BiO₆ScY₂ [No. 146] (using the La₂ScBiO₆ cell parameters) was studied in DFT (PBEsol), where its nearest-neighbor distance averaged over all atoms equals 2.239 Å and its average Y-site bond length (6 nearest neighbors) equals 2.327 Å.
S₈Sn₃V [No. 10] (-1.6% uniaxial strain parallel to [010]) was studied in PBE+D3(BJ), where its lattice parameter a equals 6.321 Å, its lattice constant b equals 3.510 Å, its lattice constant c equals 11.32 Å, its density ρ equals 4.386 g/cc, its nearest-neighbor distance averaged over all atoms equals 2.483 Å and its minimum first-shell distance around S equals 2.369 Å.
Within hybrid DFT (HSE06), K₃Li₄NaS₄ [No. 215] is found to have a theoretical direct band gap of 3.685 eV.
sinoite (N₂OSi₂) was studied in DFT (PBE), where its effective mass of electrons equals 0.45 m0.
WC-type NW (-1.5% uniaxial strain parallel to [112̄0]) was studied in DFT (PBE), where its frequency of the lowest Γ-point optical mode (negative values denote imaginary frequencies) equals 449.2 1/cm.
Within PET-OMat-S (machine-learned potential), NiPdSi2 [Pmn21] (remark: without LO-TO splitting) is found to have a highest Γ-point phonon frequency of 415 1/cm.
In₄SSeTe₂ [No. 156] was studied in MACE-MPA-0+D3(BJ) (machine-learned potential), where its C44 equals 6.66 GPa and its ν_VRH equals 0.296.
Within LCBOP (force field), a 2D form of C (-1% in-plane uniaxial strain perpendicular to the shortest lattice vector) is found to have an energy difference ΔE with respect to the unstrained lattice of 2.610 meV atom⁻¹ and a uniaxial stress (tension positive) of -3.209 N/m.
beta-InSe was studied in revPBE+D3(BJ), where its C33 equals 42.17 GPa, its C44 equals 11.18 GPa and its ν_VRH equals 0.280.
In experiments on In5P2As3 (alloy, F-43m), the band gap is 0.79 eV (film, 77 K, photoluminescence). Within PBEsol0, In5P2As3 [Imm2] (-1% biaxial strain in the (010) plane) is found to have a theoretical direct band gap of 0.969 eV.
Within DFT (PBEsol), GeO₈Si₂Sn [No. 5] is found to have an average volume per atom of 15.3 Å3/atom.
Within DFT (r2SCAN), In2AsP [P-4m2] (remark: without LO-TO splitting) is found to have a highest Γ-point phonon frequency of 298 1/cm.
fluorite-type CoSi₂ [No. 225] ([110]–[001] shear strain: +4.5%) was studied in DFT (PBE), where its nearest-neighbor distance averaged over all atoms equals 2.301 Å, its minimum first-shell distance around Si equals 2.301 Å and its longest Si–X distance (X = first-shell neighbor) equals 2.339 Å.
Within DFT (r2SCAN), Ta5NbN6 [Cm] (at 10 GPa) is found to have a N(E) within ~0.4 eV of EF of 0.095 states/eV per atom.
When unstrained S4SnSr2 (Ama2) is measured, the volume is 26.61 Å³/atom (diffraction). S₄SnSr₂ [No. 40] (+1% uniaxial strain parallel to [100]) was studied in DFT (r2SCAN), where its average volume per atom equals 27.4 Å3/atom.
Within DFT (PBE), Ga₃PSb₂ [No. 156] (P = 4.5 GPa) is found to have a lattice parameter a of 4.110 Å, a lattice constant c of 20.42 Å, a density ρ of 5.377 g/cc, a nearest-neighbor distance averaged over all atoms of 2.489 Å, a minimum first-shell distance around Sb of 2.565 Å and a longest Sb–X distance (X = first-shell neighbor) of 2.638 Å.